Hf2WRu (space group P4/mmm); SevenNet-l3i5 (machine-learned potential); volume: 17.8 Å³ per atom
BaLaPd₂P₂ (space group P3̄m1, No. 164), under an applied pressure of 6 GPa; hybrid DFT (HSE06); volume: 21.2 Å³ per atom
LaAuGe (space group P6̄m2, No. 187); hybrid DFT (HSE06); volume: 24.1 Å³ per atom [experimental value: LaAuGe (P63mc): volume 23.45 Å³/atom (diffraction)]
Hf₂SnS₂Se₄ (space group P3m1, No. 156), (0001)-plane biaxial strain: +3%; rVV10; volume: 26.1 Å³ per atom
ordered Sc₀.₅Al₀.₅N (space group I4₁/amd, No. 141); TM; volume: 10.0 Å³ per atom
ordered Sc₀.₇₅In₀.₂₅N (space group Pmmm, No. 47), (010)-plane biaxial strain: +1.2%; DFT-PBEsol; volume: 11.7 Å³ per atom
ordered ZnCl₁.₅Br₀.₅ (space group Pmm2, No. 25); rVV10; volume: 25.2 Å³ per atom
LiMgZrAu (space group F4̄3m, No. 216); AM05+SOC; volume: 17.5 Å³ per atom
InB₂As₃ (space group I4̄m2, No. 119); DFT-PBEsol; volume: 17.6 Å³ per atom
CsMg3ZnPAs2 (space group Pmm2); DFT (LDA); volume: 23.7 Å³ per atom
Al₂ZrO₅ (space group Cmcm, No. 63); OFR2; volume: 11.1 Å³ per atom
AlB2-type calcium disilicide (space group P6/mmm, No. 191); DFT (r2SCAN); volume: 20.4 Å³ per atom [experimental value: CaSi2 (P-3m1): volume 22.25 Å³/atom (diffraction)]